DFT results

PBE gives a two-dimensional (2D) nanosheet of SnTiS$_2$Se$_2$ (fixed TiReS$_2$Se$_2$ cell) (remark: doubtful) a work function of 5.17 eV. PBEsol predicts that Cu$_2$SnCdO$_4$ [Imm2, no. 44] (remark: not the ground state) has a volume of 15.4 Å³ per atom. PBE gives WTaN$_2$ [P3m1, no. 156] ((11$\bar{2}$0) biaxial strain, ε = +3%) a volume of 12.8 Å³ per atom. As measured, unstrained SiO2 (amorphous, fused quartz glass) has a density of 2.2 g/cm³ (293 K). PBEsol predicts that SiO2 [Pna21] (+2.4% uniaxial strain along [001]) has a lattice constant a of 5.065 Å, a lattice constant c of 5.151 Å, a density of 2.178 g/cm³, a mean distance to the nearest neighbour of 1.629 Å, a shortest distance from O to its first shell of neighbours of 1.629 Å and a longest distance from O to its first shell of neighbours of 1.632 Å. PBEsol gives ordered Cd$_{0.5}$Zn$_{0.5}$HfO$_3$ [R3, no. 146] (remark: doubtful) a hole mass (harmonic mean over directions) of 1.429 m_e. MACE-MPA-0 (machine-learned potential) gives Al$_4$NiRhMo$_2$ [R$\bar{3}$m, no. 166] a formation energy of -0.32 eV per atom. PBEsol predicts that cubic spinel In$_2$CdO$_4$ has an electron effective mass of 0.14 electron masses. PBEsol gives CdK$_2$Se$_2$O$_6$ [R$\bar{3}$m, no. 166] (fixed Rb$_2$CdSe$_2$O$_6$ cell) a lowest optical phonon at the zone centre (negative if imaginary) of -49.48 cm⁻¹, a mean electronic relative permittivity of 3.169, a long-wavelength refractive index (mean over directions) of 1.780 and a birefringence (extraordinary less ordinary index) of -0.214. LDA predicts that epsilon-SnCu$_3$ [Pmmn, no. 59] has a density of states within about 0.2 eV of the Fermi level of 0.272 states/eV per atom. PET-MAD-S 1.6 (machine-learned potential) gives GaAlNAs [Pmm2] a formation energy of -0.47 eV per atom. PET-MAD-S 1.6 (machine-learned potential) predicts that ordered SnSe$_{0.4}$Te$_{0.6}$ [R$\bar{3}$m, no. 166] has a volume of 30.4 Å³ per atom. PBEsol predicts that Ge$_3$C [P$\bar{4}$m2, no. 115] ((110) biaxial strain, ε = +2.4%) has a strain normal to the (110) plane of -1.961 %. PBE predicts that Zn$_4$PbSe$_5$ [I4/mmm, no. 139] has a formation energy of -0.35 eV per atom. PBE gives Mg2PbPBr3 [P4/mmm] a formation energy of -0.92 eV per atom. As measured, MoP (P-6m2) has a highest zone-centre phonon of 409 cm⁻¹ (single crystal, Raman at room temperature). revPBE predicts that MoP [P-6m2] (remark: without LO-TO splitting) has a highest zone-center phonon of 394 cm⁻¹. rev-vdW-DF2 gives Al2Se2Te [R3m] a density of states within about 0.2 eV of the Fermi level of 0.208 states/eV per atom. HSE06 gives ordered Sn$_{0.125}$Si$_{0.375}$Ge$_{0.5}$ [Amm2, no. 38] ((001) biaxial strain, ε = -1.2%) a calculated band gap of 0.52 eV. PBEsol gives Nb$_2$PbBaO$_6$ [P4mm, no. 99] a lattice constant a of 5.753 Å, a lattice constant c of 4.054 Å, a density of 7.751 g/cm³, a mean distance to the nearest neighbour of 2.176 Å, a shortest distance from Nb to its first shell of neighbours of 2.018 Å and a longest distance from Nb to its first shell of neighbours of 2.036 Å. rev-vdW-DF2 predicts that ordered W$_{0.75}$Mo$_{0.25}$Se$_2$ [Pmm2, no. 25] (-0.8% [100] uniaxial strain) has a longest distance from Mo to its first shell of neighbours of 2.547 Å and a mean transverse strain of 0.151 %. rSCAN gives TaSiC$_2$ [Pmm2, no. 25] (remark: doubtful: it includes the strain energy of another functional's geometry) a formation energy of 0.46 eV per atom. When HfSrO3 (Pnma) is measured, the formation enthalpy is -1784 kJ/mol (298 K, Kubaschewski's thermochemical tables). r²SCAN gives cubic HfSrO$_3$ (remark: doubtful: it includes the strain energy of another functional's geometry) a formation energy of -3.71 eV per atom. PBE predicts that Zn2STe [R3m] (+0.75% uniaxial strain along [0001]) has a lattice constant a of 4.104 Å, a lattice constant c of 20.30 Å, a density of 4.886 g/cm³, a mean distance to the nearest neighbour of 2.442 Å, a shortest distance from Zn to its first shell of neighbours of 2.353 Å and a longest distance from Zn to its first shell of neighbours of 2.669 Å. In the lab, Al0.5In0.5P (alloy, F-43m) shows a smallest direct gap of 2.69 eV (film, 5 K). PBEsol0 gives InAlP2 [P-4m2] (-1% biaxial strain in the (001) plane) a calculated smallest direct gap of 3.204 eV. PBEsol predicts that In2GaP2As [P3m1] has a formation energy of -0.22 eV per atom. PW91 predicts that TaTiSi$_4$ [C2/m, no. 12] has a density of states within about 0.4 eV of the Fermi level of 0.407 states/eV per atom. PBEsol gives O3-NaScO2 [R-3m] (+4.5% biaxial strain in the (0001) plane, other dimensions held) (remark: without LO-TO splitting) a highest zone-center phonon of 481 cm⁻¹. r²SCAN gives ordered In$_{0.4}$Ga$_{0.4}$Al$_{0.2}$Sb [F222, no. 22] a calculated band gap of 0.41 eV. SevenNet-l3i5 (machine-learned potential) gives HfTi2SiO8 [Pmmm] (remark: without LO-TO splitting) a highest zone-center phonon of 863 cm⁻¹. PET-OMat-S (machine-learned potential) predicts that WTa$_2$Si$_3$ [Cmcm, no. 63] has a lowest optical phonon at the zone centre (negative if imaginary) of -59.90 cm⁻¹. r²SCAN predicts that ordered Ba$_{1.5}$Sr$_{0.5}$ZrO$_4$ [Amm2, no. 38] (+1.5% [001] uniaxial strain) (remark: doubtful) has an electron effective mass of 0.55 electron masses. revPBE predicts that FeCo$_3$ [Pm$\bar{3}$m, no. 221] has a formation energy of 0.01 eV per atom. PBEsol predicts that CoFeB$_2$ [P2$_1$/m, no. 11] (under +1.2% shear between [100] and [010]) has a magnetic moment of 0.25 μB per atom.